DFT results

Ba3Ge6N4O9 (#143) (gap: G0W0, wavelength: 365, pitch: 164, height: 292) was studied in Meep, on r2SCAN with the gap of G0W0@r2SCAN, where its efficiency η of a metalens zone (λ = 365 nm) equals 39 %.
O4RuSr (#88) was studied in r2SCAN+U, where its ρ equals 4.80 g/cm3 and its decomposition energy ΔE_d (compound minus competing phases) equals 39 meV per atom.
AuCu3-type Pt3Y was studied in phonons alone in r2SCAN, at 300 K, where its electron MFP at 300 K from r²SCAN equals 11.0 nm.
Within r2SCAN, N2ZnZr (#33) is found to have a modulus of rigidity (G) of 44 GPa and an elastic modulus of 120 GPa.
Co3Ge2Mn (#164) (ISPIN = 1) was studied in r2SCAN, where its ρ equals 9.33 g/cm3, its cohesive energy per atom equals 3.98 eV per atom and its DOS at the Fermi level equals 1.201 per eV per atom.
KS2Sb (#15) was studied in r2SCAN+rVV10 (remark: without LO-TO splitting), where its top zone-centre optical mode equals 331 cm^-1.
Within r2SCAN+U, CrFO (#31) is found to have a mean free path at which the normalized cumulative κ_ph reaches 0.5 at 300 K in r²SCAN+U BTE calculations of 41.0 nm, a relative weight of four-phonon processes in the scattering of heat-conducting phonons at 300 K (r2SCAN+U Boltzmann transport) of 5.0 % and a proportion of r2SCAN+U κ_lat remaining with grain-boundary scattering in 50 nm grains at 300 K of 51.9 %.
Al3As2CuSe2 (#115) was studied in HSE06, where its calculated energy gap equals 2.05 eV.
Within Boltzmann equation in r2SCAN, BeMgO4Zn2 (#121) is found to have a fractional contribution of intermode tunnelling to κ_ph at T = 300 K from the phonon Boltzmann equation in r2SCAN of 1.00 %, a lattice thermal conductivity anisotropy ratio κ_max/κ_min at 300 K (BTE, r2SCAN) of 1.15, a κ_lat along the lowest-conductivity axis (T = 300 K, BTE, r²SCAN) of 26.19 W/m-K, an average phonon linewidth-to-frequency ratio at 300 K from the Boltzmann transport equation with r2SCAN of 0.70 % and a mean phonon thermal conductivity at 300 K calculated with the r2SCAN functional of 28.8 W/m-K.
BiS2 (#12) was studied in r2SCAN+D4, where its volume equals 24.2 Å³/atom.
As measured, O4SnZn2 (spinel, Fd-3m) has a density of 6.393 g/cm³ (X-ray density). Within r2SCAN+rVV10, O4SnZn2 (#91) is found to have a ρ of 6.48 g/cm3, a decomposition energy ΔE_d (compound minus competing phases) of 3 meV per atom and a cohesive energy per atom of 4.39 eV per atom.
In experiments on CdO3Ti (orthorhombic, Pnma), the density is 6.5 g/cm³ (298 K). In experiments on CdO3Ti (Pnma), the band gap is 2.8 eV (powder, diffuse reflectance). ferroelectric perovskite CdO3Ti (#33) was studied in HSE06, where its calculated smallest direct gap equals 4.03 eV, its ρ equals 6.30 g/cm3 and its decomposition energy ΔE_d (compound minus competing phases) equals 39 meV per atom.